Computed values

We ran r2SCAN on BaSrIn (space group I4mm, tetragonal) and found that its interband ε2 (3 eV) is 5.7 and its interband ε2 (5 eV) is 3.2.
When PtSnSb (space group P2/m, monoclinic) is calculated with r2SCAN, the interband ε2 (0.5 eV) is 47, the interband ε2 (0.75 eV) is 28, the interband ε2 (1 eV) is 24, the interband ε2 (1.25 eV) is 22, the interband ε2 (1.5 eV) is 20 and the interband ε2 (2 eV) is 19.
When phenakite-type LiZnAsO₄ is calculated with r2SCAN, the elastic constant (C11) is 114 GPa, the elastic constant (C12) is 68.2 GPa, the elastic constant (C13) is 47.7 GPa, the elastic constant (C33) is 154 GPa, the elastic constant (C44) is 23.6 GPa and the elastic constant (C14) is 1.0 GPa.
When Zr₂Sb (space group C2/m, monoclinic) is calculated with r2SCAN, the mean Bader basin volume (Zr) is 18.2 Å³ and the mean Bader basin volume (Sb) is 31.6 Å³.
We ran r2SCAN on Li₂CaAl₂Ge₂ (space group R3̄m, rhombohedral) and found that its permittivity at 633 nm (ε1) is 24 and its permittivity at 633 nm (ε2) is 15.
We ran HSE06 on MgHgS₂ (space group I4̄2d, tetragonal) and found that its computed least direct gap is 2.26 eV, its computed band gap with spin-orbit coupling is 2.25 eV and its computed least direct gap with spin-orbit coupling is 2.25 eV.
When Ag₂Au₅Al (space group Pbam, orthorhombic) is calculated with r2SCAN, the electrons per atom (filled shells, Ag 4d) is 9.8, the band centre from the Fermi level (filled shells, Ag 4d) is -4.69 eV, the electrons per atom (filled shells, Au 5d) is 9.7, the band centre from the Fermi level (filled shells, Au 5d) is -4.67 eV, the electrons per atom (filled shells, Al 3p) is 2.5 and the band centre from the Fermi level (filled shells, Al 3p) is -4.49 eV.
We ran r2SCAN on Ba₅AgZn₂ (space group I4/mcm, tetragonal) and found that its energy of formation is -0.1 eV per atom.
We ran r²SCAN+rVV10 on Sr₆RhPd (space group Amm2, orthorhombic) and found that its elastic constant (C11) is 30.7 GPa, its elastic constant (C12) is 17.1 GPa, its elastic constant (C13) is 10.2 GPa, its elastic constant (C22) is 48.1 GPa, its elastic constant (C23) is 15.6 GPa and its elastic constant (C33) is 29.5 GPa.
When Cu2(OH)3Cl (space group Pnma) is calculated with r2SCAN, the distance to the next valence band of its spin is 0.00 eV.
When Ni₃Cr₂V(PO₄)₆ (space group R3, rhombohedral) is calculated with r²SCAN+U, the plasma frequency is 0.38 eV, the rms Fermi velocity is 0.52 ×10⁵ m/s, the resistivity times mean free path is 182 ×10⁻¹⁶ Ω m², the lowest plasma frequency is 0.36 eV, the highest plasma frequency is 0.43 eV and the resistivity times mean free path along best axis is 148 ×10⁻¹⁶ Ω m².
We ran r²SCAN+rVV10 on SrCaCuSb2 (space group Cmc21) and found that its states at Fermi level with spin-orbit coupling is 0.50 per eV per atom.
We ran r2SCAN on alpha-MnAs (remark: metallic, and in good metals electrons carry most of the heat) and found that its bulk over shear modulus is 1.57, its longitudinal sound speed is 4.56 km/s, its transverse sound speed is 2.68 km/s, its mean sound speed is 2.97 km/s, its Debye temperature is 341 K and its minimum lattice thermal conductivity is 0.82 W/(m K).
When Bi2ZnVO6 (space group Cm) is calculated with HSE06, the sizes of the largest moments within atomic spheres (V) is 0.72 μB.
We ran r²SCAN+rVV10 on C₆H₇IN₂S (space group P1̄, triclinic) and found that its volume is 12 Å³ per atom. As measured, it has a volume of 12.66 Å³/atom (296 K, diffraction).
We ran r²SCAN+U on Ca₂MoO₄ (space group Pbca, orthorhombic) and found that its gap slope with pressure is -6.3 meV/GPa, its computed gap slope with log volume is 0.90 eV, its computed least direct gap slope with log volume is 0.69 eV, its log moment slope with log volume is 0.33 and its hydrostatic bulk modulus is 142 GPa.
We ran r²SCAN+U shifted to the HSE06 gap on Cu3Fe4CmO12 (space group Im-3) and found that its direct absorption at 589 nm is 4.5 per μm and its efficiency of an ideal solar cell 0.5 μm thick by direct absorption is 21.1 %.
When ZrSnSe₄ (space group Cmc2₁, orthorhombic) is calculated with r²SCAN+rVV10, the mean Bader charge (Zr) is 1.89 e, the mean Bader charge (Sn) is 0.82 e and the mean Bader charge (Se) is -0.68 e.
When LiMn2F7 (space group C2/c) is calculated with HSE06, the sizes of the largest moments within atomic spheres (Mn) is 3.28 μB.
We ran r2SCAN on LaYC₄ (space group C2/m, monoclinic) and found that its interband ε2 (0.5 eV) is 21, its interband ε2 (0.75 eV) is 5.6, its interband ε2 (1 eV) is 2.5, its interband ε2 (1.25 eV) is 1.5, its interband ε2 (1.5 eV) is 1.0 and its interband ε2 (2 eV) is 0.67.
When Cu5Al (space group P-62m) is calculated with r2SCAN, the permittivity at 633 nm (ε1) is -20 and the permittivity at 633 nm (ε2) is 9.4.
When TiGeTe (space group P4/nmm, tetragonal) is calculated with r²SCAN+rVV10, the mean interband ε2 from 800 to 2500 nm is 16.
When Na₃Np₃HfS₈ (space group R3̄m, rhombohedral) is calculated with r²SCAN shifted to the HSE06 gap, the refractive index at 589 nm (across c) is 3.43 and the refractive index at 589 nm (along c) is 2.31.
We ran r2SCAN on La2Tc2O9 (space group P-1) and found that its hole mass (at 5° from b) is 2.4 m_e and its hole mass (along a) is 29 m_e.